DFT results

| compound | symmetry | case | theory | remark | highest optical phonon frequency at Γ [cm-1] | measured |
|---|---|---|---|---|---|---|
| ZrTa2C3 | Immm | - | SevenNet-0 (machine-learned potential) | without LO-TO splitting | 584 | - |
| Sn2HfGeN4 | Cm | - | r2SCAN | without LO-TO splitting | 785 | - |
| LiCu2BiS4 | I-42m | biaxial ε∥ = +1.5%, (001) plane | HSE06 | without LO-TO splitting | 358 | - |
| Au3AgZn4 | R-3m | under an applied pressure of 5 GPa | r2SCAN | without LO-TO splitting | 172 | - |
| Rb4HClBr2 | P2/m | -3% [001] uniaxial strain, lateral dimensions fixed | HSE06 | without LO-TO splitting | 478 | - |
| Al5P2As2Sb | Imm2 | - | r2SCAN | without LO-TO splitting | 435 | - |
| NaGeSb | P6_3mc | biaxial ε∥ = +2%, (0001) plane | r2SCAN | without LO-TO splitting | 219 | - |
| SrCaAgP | F-43m | - | MACE-MPA-0 (machine-learned potential) | without LO-TO splitting | 141 | - |
| Cd2Hg2ZnSe5 | Cm | - | Stillinger-Weber (force field) | without LO-TO splitting | 303 | - |
| MgHf3C4 | Pm-3m | - | HSE06 | without LO-TO splitting | 567 | - |
| TiSn3S7Se | R3m | - | PBEsol | without LO-TO splitting | 327 | - |
| Sn2Si2CGe3 | Amm2 | [001] axis strained uniaxially by -4.5% | HSE06 | without LO-TO splitting | 558 | - |
| FeCoAl2 | Fm-3m | under an applied pressure of 15 GPa | PBEsol | without LO-TO splitting | 411 | - |
| spinel zinc gallate | Fd-3m | - | r2SCAN | without LO-TO splitting | 709 | highest zone-centre phonon 714 cm⁻¹ (Raman) |
| Ga3Al3P2Sb4 | P3m1 | +0.75% uniaxial strain along [11-20] | PBEsol | without LO-TO splitting | 412 | - |
| Cs2RbI3 | P-3m1 | - | MACE-MPA-0 (machine-learned potential) | without LO-TO splitting | 78 | - |
| NiAs-type NbS | P63/mmc | +3% biaxial strain in the (10-10) plane, other dimensions held | HISS | without LO-TO splitting | 349 | - |
| Ga | Cmcm | at 6 GPa | HSE06 | without LO-TO splitting | 221 | Ga (Cmce) at ambient pressure: highest zone-centre phonon 246 cm⁻¹ (Raman scattering) |
| Ge2BiSbSe5 | Cm | - | PBEsol | without LO-TO splitting | 187 | - |
| La4Ga2Al | R-3m | - | HSE06 | without LO-TO splitting | 200 | - |
| lithia (Li2O) | Fm-3m | shear strain of +2.25% between the [001] and [110] directions | PBEsol | without LO-TO splitting | 538 | unstrained Li2O (antifluorite, Fm-3m): highest zone-centre phonon 520 cm⁻¹ (powder, Raman spectroscopy) |
| Hg2Zn3S2Te3 | R3m | biaxial ε∥ = +0.5%, (10-10) plane | PET-OMat-S (machine-learned potential) | without LO-TO splitting | 296 | - |
| Te | P3221 | - | r2SCAN+D3(BJ) | without LO-TO splitting | 181 | Te (crystalline tellurium (helical chains), P3121): highest zone-centre phonon 144 cm⁻¹ (Raman spectroscopy) |
| Sc2PN | P4/mmm | at 4.5 GPa | r2SCAN | without LO-TO splitting | 470 | - |
| Ba2SrIn2 | P-3m1 | - | MACE-MPA-0 (machine-learned potential) | without LO-TO splitting | 109 | - |
| Fe3Mo3Pt2 | R32 | - | PBEsol | without LO-TO splitting | 260 | - |
| MoIr2Ga | P4/mmm | - | PET-OMat-S (machine-learned potential) | without LO-TO splitting | 260 | - |
| silicon dioxide (SiO2) | P2_1/c | biaxial ε∥ = -1.5%, (100) plane | PBEsol | without LO-TO splitting | 1196 | unstrained SiO2 (rutile (stishovite), P42/mnm): highest zone-centre phonon 967 cm⁻¹ (Raman scattering) |
| K2NaBi | P6_3/mmc | biaxial ε∥ = -2%, (0001) plane | HSE06 | without LO-TO splitting | 158 | - |
| Sb3AlN3P | P3m1 | - | HSE06 | without LO-TO splitting | 630 | - |
| PtAgCu2 | Cmmm | - | HISS | without LO-TO splitting | 226 | - |
| BaCaSnBi | Pmmm | - | HSE06 | without LO-TO splitting | 138 | - |